Computed values

DFT-r2SCAN predicts that a Fe3CoNi2(010) slab (space group C2/m) (7.2 Å slab) has a theoretical electronic band gap of 0.00 eV.
HSE06@PBE gives zinc-blende SiSn a theoretical electronic band gap of 1.01 eV.
DFT-PBEsol predicts that a NbWGe2Si2(100) slab (space group C2/m) (4.1 Å slab) has a theoretical electronic band gap of 0.00 eV.
DFT-PBE gives the (11-20) surface of Ga2AsSb (space group R3m) (8.3 Å film) a theoretical electronic band gap of 0.79 eV. When bulk GaAs0.5Sb0.5 (alloy, F-43m) is measured, the band gap is 0.81 eV.
DFT-HSE06 predicts that BiSbV2O8 (space group P422) has a theoretical electronic band gap of 1.52 eV.
DFT-PBEsol predicts that an In2Ga3P2As3(010) slab (space group Imm2) (4.1 Å slab) has a theoretical electronic band gap of 1.13 eV.
HSE06@PBE predicts that In2GaAl3P5N (space group P31m) has a theoretical electronic band gap of 1.35 eV.
DFT-HSE06 gives a Pb2SeTe(11-20) slab (space group R-3m) (9.0 Å slab) a theoretical electronic band gap of 1.58 eV. In the lab, bulk PbSe0.5Te0.5 (alloy, Fm-3m) shows a band gap of 0.3 eV (300 K, optical gap).
PBE0@PBE predicts that a Cs2PtC2(11-20) slab (space group P-3m1) (11.5 Å slab) has a theoretical electronic band gap of 2.27 eV.
PBE+D3 gives the (001) surface of BeO (space group P42/mnm) (4.0 Å film) a theoretical electronic band gap of 4.79 eV. Experimentally, bulk BeO (P63mc) has a band gap of 10.6 eV.
HSE06@PBE predicts that CdMgS2 (space group P3m1) has a theoretical electronic band gap of 2.97 eV.
GW (G0W0 from PBEsol) gives GeS2 (space group P42/nmc) a theoretical electronic band gap of 2.28 eV. When GeS2 (phase not stated) is measured, the band gap is 3.4 eV.